Calculated properties

Q: What does PBE+D3(BJ) give for a 2D slab of orthorhombic S1 Se3 W2 (Pmc21) (N = 2 layers) (remark: doubtful)?
A: The VBM depth below vacuum is 5.3 eV.

Task: estimate the r2SCAN+D3(BJ) result for InGaP6O18 (P1).
Answer: computed VBM–CBM gap 5.3 eV

Task: estimate the PBEsol result for neutral Vac_{Pb} in altaite (PbTe) (supercell of 32 atoms) (remark: doubtful: the moment doesn't fit the electron count, so bands are partly filled on this k-mesh).
Answer: M_tot per cell 0.957 μ_B and maximum local spin moment 0.052 μ_B

Q: What does HSE06@PBE give for a 2D slab of α-GeSe (Pnma) (N = 4 layers)?
A: The computed VBM–CBM gap is 1.5 eV.
In the lab, GeSe (Pnma) shows a band gap of 1.26 eV (nanostructure, 4 layers, diffuse reflectance).

Q: What does PBEsol give for the (001) surface of Ta2WSi6 (C222) (19.6 Å film)?
A: The DOS within ~0.2 eV of EF is 0.496 states/eV per atom.

Task: estimate the rSCAN result for tetragonal SrHfO3.
Answer: electron effective mass 0.62 mₑ

Task: estimate the PBEsol result for Zn_{Li} in hexagonal Ag3 Li1 (P63/mmc) (+3% equibiaxial strain parallel to (0001), Zn doping level 16.7%).
Answer: cell parameter a 5.802 Å, unit-cell edge length c 4.543 Å, average distance from the dopant site to its 12 nearest neighbors 2.849 Å and relative variation of the volume per atom 0.086 %

Q: What does r2SCAN give for hexagonal Ge1 Pd3 Si2 W3 (P-6) (remark: doubtful: it includes the strain energy of another functional's geometry)?
A: The enthalpy of mixing ΔH_mix from the P-62m end members WPdGe and WPdSi is -2.316 meV atom⁻¹.

Q: What does PBEsol give for the (010) orthorhombic Al2 Ge1 Si1 Y2 surface (Amm2) (8.0 Å slab)?
A: The average distance from each atom to its closest neighbor is 2.706 Å, the film thickness t from the outermost nuclear positions is 6.080 Å and the shortest interatomic distance is 2.599 Å.

Task: estimate the HSE06 result for monoclinic O8 Sc1 Ta2 Y1 (P2).
Answer: computed VBM–CBM gap 5.8 eV

Task: estimate the r2SCAN+D4 result for a 2D slab of monoclinic Bi4 S5 Se1 (Pm) (1-layer-thick film).
Answer: formation energy from the elements -0.4 eV/atom

Task: estimate the PW91 result for La2AlPt3 (R-3m).
Answer: DOS within ~0.4 eV of EF 0.627 states/eV per atom

Q: What does PBEsol give for Co_{Cu} in cubic Ca1 Cu1 H3 (Pm-3m) (1/8 substitution)?
A: The cell parameter a is 3.554 Å, the average distance from the dopant site to its 6 nearest neighbors is 1.662 Å and the relative variation of the volume per atom is -1.093 %.

Q: What does r2SCAN give for the (10-10) surface plane of breithauptite (NiSb) (6.9 Å slab)?
A: The work function is 4.8 eV.

Q: What does HSEsol give for the (110) β-ThCl4 surface (17.9 Å slab)?
A: The VBM depth below vacuum is 9.1 eV.

Q: What does PW91 give for the (0001) hexagonal diamond Si surface (P63/mmc) (d_slab = 9.5 Å, hydrogen termination)?
A: The VBM depth below vacuum is 4.7 eV.

Q: What does PBE give for the (110) tetragonal Cu1 Mn1 Zn2 surface (P4/mmm) (5.8 Å slab)?
A: The net spin moment is 0.8 μB per atom.

Q: What does LDA give for the (010) orthorhombic O8 Ti3 Zr1 surface (Cmmm) (9.8 Å slab)?
A: The average distance from each atom to its closest neighbor is 1.893 Å, the film thickness t from the outermost nuclear positions is 8.926 Å and the shortest interatomic distance is 1.816 Å.

Task: estimate the PBE result for the (010) orthorhombic Si4 Ta1 W1 surface (Cmmm) (11.9 Å slab).
Answer: computed VBM–CBM gap 0.0 eV

Task: estimate the PBEsol result for orthorhombic PtSi (Pnma).
Answer: DOS within ~0.4 eV of EF 0.237 states/eV per atom

Task: estimate the PBE result for the (11-20) wurtzite InSb surface (7.0 Å slab).
Answer: surface energy 0.3 J m⁻²

Task: estimate the LDA result for monoclinic As1 Cd2 P3 (C2).
Answer: bulk modulus K 55 GPa

Q: What does PBE give for Heusler MnCo2Si (Fm-3m)?
A: The average Fermi velocity is 5.382 10⁵ m/s and the maximum local spin moment is 2.909 μ_B.
In the lab, it shows an ordered moment of 3.6 μB (L21, for Mn).

Task: estimate the PBEsol result for the (001) monoclinic Al2 Ga2 O8 Si1 surface (C2/m) (7.4 Å slab).
Answer: VBM depth below vacuum 6.7 eV